Calculated properties

HSE03 run on AlPb2Mn5 (I4/mmm, no. 139) (remark: doubtful: it relaxed to a cell whose proportions differ from the given one's by over 8%) finished: N(E) within ~0.2 eV of E_F = 0.436 states/eV per atom, DOS spin polarization near E_F = -27.46 %, G_H = 16.19 GPa, Young's modulus (Voigt–Reuss–Hill average) = 43.04 GPa, C11 = 108.5 GPa, C12 = 19.42 GPa
LDA run on Mn4TaTi (F-43m, no. 216) finished: net spin moment = 0.32 μ_B/atom
N12-SX run on ordered YAs0.5Sb0.5 (P3m1, no. 156), under 3 GPa finished: calculated E_gap = 0.00 eV
r2SCAN+rVV10 run on Mo4ZrSTe9 (Cm) finished: volume per atom = 26.0 Å³/atom
HSE06 run on PtSrSb2O6 (R3, no. 146) finished: calculated direct band gap = 2.519 eV
SevenNet-0 (machine-learned potential) run on Cd2Ni3Pt3 (Pmmm, no. 47) finished: lowest ω_opt(Γ) (< 0 if imaginary) = 55.86 1/cm
PET-MAD-S 1.6 (machine-learned potential) run on matlockite-type BaFI (P4/nmm, no. 129) finished: volume per atom = 29.2 Å³/atom; vs experiment: volume 28.74 Å³/atom (diffraction)
PET-OMAD-S (machine-learned potential) run on Pb2NbTiAs2 (P4mm, no. 99) finished: volume per atom = 20.9 Å³/atom
PET-MAD-S 1.6 (machine-learned potential) run on ordered Zr1.5Ti0.5CIn (P3m1, no. 156) finished: G_H = 76.40 GPa, Young's modulus (Voigt–Reuss–Hill average) = 183.7 GPa, C11 = 225.2 GPa, C12 = 53.34 GPa, C13 = 46.43 GPa, C33 = 186.3 GPa
SevenNet-l3i5 (machine-learned potential) run on Al3CoTi2 (R-3m, no. 166) finished: bulk modulus = 130 GPa
rVV10 run on PSe2 (R-3m, no. 166) finished: N(E) within ~0.2 eV of E_F = 0.488 states/eV per atom
PBEsol+DMFT run on V2PtGe4 (R-3m, no. 166), at the lattice parameters of PtNi2Ge4 finished: calculated E_gap = 0.00 eV
vdW-DF-C09 run on CF4 (tetrafluoromethane) (C2/c, no. 15), under 8 GPa finished: volume per atom = 9.0 Å³/atom; vs experiment: CF4 (C2/c) at ambient pressure: volume 13.32 Å³/atom (diffraction)
r2SCAN+rVV10 run on Lu2O3 (lutetium(III) oxide) (Cmcm, no. 63), biaxially strained by -3% in the (010) plane, cell otherwise fixed finished: calculated E_gap = 2.71 eV; vs experiment: unstrained Lu2O3 (Ia-3): band gap 5.5 eV
LDA run on Fe3Al2Sn (P-3m1) finished: formation energy = -0.24 eV atom⁻¹
PET-OMAD-S (machine-learned potential) run on Cd2ZnTi5 (I4/mmm, no. 139) finished: volume per atom = 16.6 Å³/atom